DFT results

formula, space group, system, measured, functional, remark, result
Ni-Ag-Al compound NiAgAl₃, "P3m1, trigonal", "under biaxial strain of +3.6% in the (0001) plane, other dimensions fixed", -, LDA, -, DOS near EF (about ±0.4 eV) 0.225 states/eV per atom; strain energy per atom 34.09 meV atom⁻¹; average in-plane stress (tensile positive) 9.300 GPa
PbMgSSe, "P6̄m2, hexagonal", -, -, PBE, -, electron effective mass m* 0.38 m₀
CrAl3O6, R3, at 1.5 GPa, -, PET-OMat-S (machine-learned potential), -, mean atomic volume 9.1 A^3/atom
BaSrO4, I422, -, -, r2SCAN, -, electron effective mass m* 0.61 m₀
zinc tin phosphide ZnSnP₂, "Fdd2, orthorhombic", I4̄2d-ordered, "ZnSnP2 (I-42d): band gap 1.67 eV (295 K, band-to-band photoluminescence)", GLLB-SC, -, calculated band-gap energy 1.82 eV
cubic BaF₂, "Fm3̄m, cubic", -, -, r2SCAN+D3(BJ), doubtful, directional harmonic mean hole mass ⟨1/mh*⟩⁻¹ 3.790 m₀
Ti2N2O, Cmc21, -, -, PBEsol, -, calculated band-gap energy 2.05 eV
Ce-Al-Sn compound CeAlSn, "I4₁md, tetragonal", -, -, PET-OMat-S (machine-learned potential), without LO-TO splitting, highest-frequency Γ mode without LO–TO splitting 330 cm⁻¹